Simulation summary

- TaMoCo2 [Cmmm]: PBE theoretical energy gap 0.00 eV
- Fe12Co10ZnB6 [Fm-3m, no. 225]: PBE atomic volume 10.1 Å^3/atom
- PtPdGeSi [Pm]: PBE (remark: doubtful: it includes the strain energy of another functional's geometry) formation enthalpy -0.52 eV per atom
- PbZrO$_{3}$ [Amm2]: HSE06@PBE theoretical lowest direct band-gap energy E$_{dir}$ 3.943 eV
- cubic SrZrO$_{3}$ [Pm-3m], at 7.5 GPa: r²SCAN (remark: doubtful) hole effective mass (harmonic mean over directions) 1.266 mₑ
- TiSiC$_{2}$ [P3m1]: PBEsol formation enthalpy -0.12 eV per atom
- LaY [P-6m2]: PBE density of states N(E) averaged over approximately E$_{F}$ ± 0.2 eV 1.688 states/eV per atom, average band velocity magnitude at E$_{F}$ 2.947 10⁵ m/s
- PdCoSe2 [R-3m], +2.4% biaxial strain in the (0001) plane, other dimensions held: PET-OMat-S (machine-learned potential) strain-induced change in total energy 9.213 meV per atom, average in-plane stress (tensile positive) 3.108 GPa
- Mg2PdAl [F-43m]: PBEsol (remark: without LO-TO splitting) top zone-centre optical mode 317 1/cm
- LaTa$_{3}$O$_{9}$ [C2/m], -1% axial strain in the [010] direction: PBEsol atomic volume 14.0 Å^3/atom [expt.: unstrained LaTa3O9 (Pnma): volume 12.11 Å³/atom (diffraction)]
- Hf$_{6}$FeTeS [P-6]: PBEsol density of states N(E) averaged over approximately E$_{F}$ ± 0.2 eV 0.681 states/eV per atom
- Pb$_{2}$SnTiO$_{6}$ [P4/mmm]: r²SCAN+rVV10 (remark: doubtful) m$_{e}$* 0.75 mₑ
- Fe$_{5}$Co$_{3}$ [Cmmm]: LAK (remark: doubtful: it includes the strain energy of another functional's geometry) formation enthalpy -0.14 eV per atom
- InBP2 [P3m1]: PET-OMat-S (machine-learned potential) formation enthalpy 0.15 eV per atom
- α-Si$_{3}$N$_{4}$ [P31c], (11-20)-plane biaxial strain: +0.8%: PET-MAD-S 1.6+D3(BJ) (machine-learned potential) strain-induced change in total energy 1.924 meV per atom, average in-plane stress (tensile positive) 3.692 GPa
- GeBiGaS4 [I-4m2]: PBE formation enthalpy -0.20 eV per atom